Computed values

DFT-r2SCAN gives TaZnGa2 in P4/mmm (on the lattice of TaZnAl2) a DOS within ~0.2 eV of E_F of 0.462 states/eV per atom. WC gives NbTa in No. 65 (constrained to the NbMo lattice) a DOS within ~0.2 eV of E_F of 1.330 states/eV per atom and a ⟨v_F⟩ of 5.637 10⁵ m/s. vdW-DF gives ZrPt6Ag in No. 123 (+2.4% isotropic strain within the (001) plane) a DOS within ~0.2 eV of E_F of 0.941 states/eV per atom. HISS predicts that Ti4CoAl3 in No. 8 has a DOS within ~0.2 eV of E_F of 0.451 states/eV per atom. DFT-PBEsol predicts that Ta2B in No. 140 (+3% [100] uniaxial strain, lateral dimensions fixed) has a DOS within ~0.2 eV of E_F of 0.486 states/eV per atom, an energy relative to the unstrained structure of 18.48 meV/atom and a stress along the uniaxial loading direction (positive for tension) of 14.23 GPa. As measured, EuCuAs (P63/mmc) has an ordered moment of 6.95 μB (for Eu, at 1.5 K, by neutron diffraction, on a powder). DFT-r2SCAN gives EuCuAs in No. 109 a DOS within ~0.2 eV of E_F of 1.524 states/eV per atom, a spin polarization P close to the Fermi level of 99.73 % and a maximum local spin moment of 6.482 μ_B. DFT-PBEsol predicts that Ti5C4 in No. 87 has a DOS within ~0.2 eV of E_F of 0.293 states/eV per atom. MS-B86bl gives CuNiO2 in I4122 (+3% biaxial strain in the (100) plane) a DOS within ~0.2 eV of E_F of 0.618 states/eV per atom.